Calculated properties

[PET-MAD-S 1.6+D3(BJ) (machine-learned potential)] ordered GaAs0.8Sb0.2 (R3m): energy of formation = -0.38 eV/atom
[DFT (PBE)] Rb2TeCl6 (Fm-3m) (remark: doubtful: it includes the strain energy of another functional's geometry): energy of formation = -1.26 eV/atom; vs observed: formation enthalpy -1237 kJ/mol (single crystal, 298 K)
[DFT (PBEsol)] Ta2WMo2 (C2/m): energy of formation = -0.10 eV/atom
[MACE-MPA-0 (machine-learned potential)] Zr6CoGa2 (P-62m): energy of formation = -0.43 eV/atom
[DFT (PBE)] alpha-molybdenum disilicide (I4/mmm) (remark: doubtful: it includes the strain energy of another functional's geometry): energy of formation = -0.48 eV/atom; vs observed: formation enthalpy -31.48 kcal/mol (298 K)
[r2SCAN+D3(BJ)] titanium(IV) chloride (C2/c): energy of formation = -1.86 eV/atom
[MACE-MPA-0 (machine-learned potential)] Al6As2PSb3 (P31m): energy of formation = -0.31 eV/atom
[PBE+D3(BJ)] ZrPtSe2Te2 (Pm): energy of formation = -0.72 eV/atom
[DFT (PBEsol)] rutile-type zirconium dioxide: energy of formation = -3.49 eV/atom; vs observed: ZrO2 (phase not stated): formation enthalpy -258.2 kcal/mol (298 K)
[DFT (PBEsol)] ordered Ge0.5Si0.5O2 (C2): energy of formation = -2.28 eV/atom
[revPBE] BaPbHfZrO6 (Pmmm): energy of formation = -2.72 eV/atom
[r2SCAN meta-GGA] Al2NP (P3m1) (remark: doubtful: it includes the strain energy of another functional's geometry): energy of formation = -0.84 eV/atom
[PBEsol+D3] RbTlCl3 (Fm-3m) (remark: doubtful: it includes the strain energy of another functional's geometry): energy of formation = -1.56 eV/atom
[DFT (PBEsol)] Zn6Te5Se (P-4m2): energy of formation = -0.43 eV/atom
[DFT (PBEsol)] SbVO4 (P4/nbm): energy of formation = -1.91 eV/atom
[PBE+D3(BJ)] Mo4S7Se (Cm): energy of formation = -0.98 eV/atom
[DFT (PBEsol)] ordered NaTa0.5Nb0.5S3 (R3): energy of formation = -1.03 eV/atom
[PET-MAD-S 1.6 (machine-learned potential)] Nb3W (Fm-3m): energy of formation = -0.01 eV/atom
[DFT (PBE)] hafnium mononitride (P63/mmc) (remark: doubtful: it includes the strain energy of another functional's geometry): energy of formation = -1.72 eV/atom; vs observed: HfN (Fm-3m): formation enthalpy -373.6 kJ/mol, or -1.936 eV/atom (298 K, Kubaschewski thermochemical tables)
[DFT-LDA] SnPtS4 (C2/m) (remark: doubtful: it includes the strain energy of another functional's geometry): energy of formation = -0.54 eV/atom
[DFT-LDA] ordered GeSe0.75Te0.25 (Cmc21), 2D form, 1L (remark: doubtful: it includes the strain energy of another functional's geometry): energy of formation = -0.05 eV/atom
[SevenNet-0 (machine-learned potential)] In6P3Sb2As (Cm): energy of formation = -0.15 eV/atom
[r2SCAN meta-GGA] ordered Si1.5Ge1.5N4 (Pm) (remark: doubtful: it includes the strain energy of another functional's geometry): energy of formation = -0.71 eV/atom
[SevenNet-l3i5 (machine-learned potential)] V4Fe4BiAs3 (P-43m): energy of formation = -0.21 eV/atom